Computed values

At the HSE06 level, NbSb6O12 (space group R-3) shows a density of states within about 0.4 eV of the Fermi energy of 0.278 states/eV per atom. According to TPSS, Co6 Ge6 Ti1 (space group P6/mmm) (uniaxial [0001] strain of -2.25%) has a calculated band gap of 0.00 eV. According to PBEsol, Mg1 Ni7 (space group Fm-3m) has a V/N of 10.9 Å3/atom. According to MACE-MPA-0 (machine-learned potential), Ge1 Mg2 Si1 Sr2 (space group Pmc21) has a lowest Γ-point phonon frequency excluding acoustic modes (imaginary reported as negative) of 78.41 cm-1. According to PBEsol, In1 Zr3 (space group P63/mmc) (at the lattice parameters of Ti3In) has a density of states within about 0.2 eV of the Fermi energy of 0.784 states/eV per atom. At the revTPSS level, Be1 Na1 P1 (space group P63/mmc) shows a formation energy from the elements of -0.48 eV/atom. According to PBEsol, CsNaPo (space group P4/nmm) (remark: without LO-TO splitting) has a highest phonon wavenumber at q = 0 (without LO–TO splitting) of 166 cm-1. According to r2SCAN, Au1 Ga1 Te2 (space group I-42d) has a crystal density of 7.215 g/cc, an average nearest-neighbour interatomic distance of 2.675 angstrom, a length of lattice vector a of 6.256 angstrom, a unit-cell edge length c of 12.28 angstrom and a mean Au-site bond distance (CN = 4) of 2.727 angstrom. At the PBEsol level, Ag1 Eu1 F1 S1 (space group P4/nmm) (remark: doubtful: the average over energy may be far from the value at the Fermi level itself, and can even change the other way) shows a density of states within about 0.2 eV of the Fermi energy of 2.638 states/eV per atom. According to r2SCAN, Ga2 Sr1 Te4 (space group Cccm) (remark: doubtful) has an orientationally averaged effective hole mass (harmonic average) of 0.516 m₀. According to DD-PBE0, Bi1 Na1 O6 Sr1 Zr1 (space group F-43m) has a calculated band gap of 3.56 eV. According to r2SCAN, Au1 Fe1 Ni2 (space group R-3m) (+1.5% equibiaxial strain in (0001), other strain components zero) has a density of states within about 0.2 eV of the Fermi energy of 0.834 states/eV per atom, a mean Fermi velocity ⟨vF⟩ of 3.774 10⁵ m/s, a spin polarization near the Fermi level of -66.88 % and a highest spin moment of any atom of 3.145 Bohr magnetons. At the HSE12 level, Ac1 Fe1 I1 O6 (space group P312) shows a total magnetic moment per atom of 0.44 Bohr magnetons per atom. At the HSE06 level, chalcopyrite CdGeP2 ((110) biaxial strain, ε = +1.6%) shows a lattice strain Δd/d0 of the (110) planes of -0.998 %. According to PBEsol+DMFT, Co1 Cu1 Ge2 La2 (space group P-6m2) has a highest long-lived on-site d-electron moment in the paramagnetic (PM) phase of 0.351 Bohr magnetons, a maximum equal-time d-shell moment of 1.494 Bohr magnetons and a mass enhancement m*/m of 1.258. According to r²SCAN-L, Ni2In (space group Cmcm) has a calculated band gap of 0.00 eV. At the rev-vdW-DF2 level, YRu2Hg3 (space group P6/mmm) (on the lattice of YRu2Zn3) shows a total magnetic moment per atom of 0.12 Bohr magnetons per atom. According to r²SCAN+rVV10, In1 Sb1 (space group P42/mnm) has a V/N of 36.7 Å3/atom. In the lab, In1 Sb1 (F-43m) shows a volume of 33.85 Å³/atom (diffraction). According to optB88-vdW, Al1 C2 Hf4 Se1 (space group P-6m2) ((0001) biaxial strain, ε = +1.5%) has a density of states within about 0.2 eV of the Fermi energy of 0.203 states/eV per atom. According to MACE-MPA-0 (machine-learned potential), Bi1 Na1 O6 Pb2 (space group P4mm) has a lowest Γ-point phonon frequency excluding acoustic modes (imaginary reported as negative) of -89.07 cm-1. At the r2SCAN level, ZrTa4Mo (space group Amm2) (+3% biaxial strain in the (010) plane) shows a calculated band gap of 0.00 eV. At the HSE06 level, Al3 As1 In1 P2 Sb1 (space group Cm) ((100) biaxial strain, ε = -1%) shows a V/N of 23.9 Å3/atom. At the SevenNet-l3i5 (machine-learned potential) level, SrS3 (space group Aea2) (+1.2% biaxial strain in the (001) plane) (remark: doubtful: it relaxed to a cell whose proportions differ from the given one's by over 8%) shows a V/N of 26.4 Å3/atom. At the HSE06 level, Cs1 La1 Se2 (space group R-3m) shows a calculated band gap of 2.94 eV.